DFT results

At the r²SCAN level, CmIr₂ in Fd3̄m shows a Drude plasma frequency of 2.76 eV, a root-mean-square Fermi velocity of 3.50 ×10⁵ m/s, an interconnect figure of merit ρλ of 24.4 ×10⁻¹⁶ Ω m² and a degree of spin polarization of the current of -22 %. According to r²SCAN+U, MgV2O4 in P1 has a formation energy per atom of -2.67 eV per atom. According to r²SCAN, In₄NbRh₅ in P4/mmm has a formation energy per atom of -0.49 eV per atom. At the r²SCAN+U level, CaYMo2O8 in I-4 shows a cell volume per atom of 12.6 Å^3/atom. According to r²SCAN, Fe₃Rh₂ in C2/m has a local magnetic moment on Rh of 1.03 μB. According to r²SCAN, Cu₁₁Ga in Cmmm has a spectral extent of optical hyperbolicity of 0.00 eV and a mean interband ε″ (800–2500 nm) of 17. At the r²SCAN+rVV10 level, C₅H₉Br₄FeN₂ in P2₁ shows a cell volume per atom of 14.5 Å^3/atom. Experimentally, C5H9Br4FeN2 (P21) has a volume of 15.59 Å³/atom (300 K, diffraction). At the r²SCAN level, PtRhRuZr in Pmmm shows a Zr 4d electron count per atom (filled states) of 3.0, an EF-referenced center of mass of the occupied Zr 4d partial DOS of -2.93 eV, a Ru 4d electron count per atom (filled states) of 7.3, an EF-referenced center of mass of the occupied Ru 4d partial DOS of -2.15 eV, a Rh 4d electron count per atom (filled states) of 8.2 and an EF-referenced center of mass of the occupied Rh 4d partial DOS of -2.68 eV. According to r²SCAN, Bi2Si3O9 in P63/m has a B of 57.6 GPa. At the HSE06 level, bismuth disulfide (BiS₂) in C2/m shows a computed direct band gap of 2.10 eV, a computed band gap with SOC of 1.47 eV and a computed minimum direct band gap with spin-orbit coupling of 1.62 eV. In experiments on BiS2 (monoclinic high-pressure phase, C2/m), the band gap is 1.1 eV (powder, UV-Vis-NIR spectroscopy). According to r²SCAN+rVV10, Y6AlTe3Se2 in C2/m has a ⟨V_Bader⟩(Y) of 17.1 Å3, a ⟨V_Bader⟩(Al) of 35.9 Å3, a ⟨V_Bader⟩(Te) of 39.9 Å3 and a ⟨V_Bader⟩(Se) of 32.5 Å3. At the r²SCAN+rVV10 level, NbBrCl3 in C2/m shows a dE_g/dP of -43.1 meV/GPa, a computed bandgap volume deformation potential αV of 0.68 eV, a computed derivative of the smallest direct gap with respect to ln V of 0.57 eV and a B of 15.7 GPa.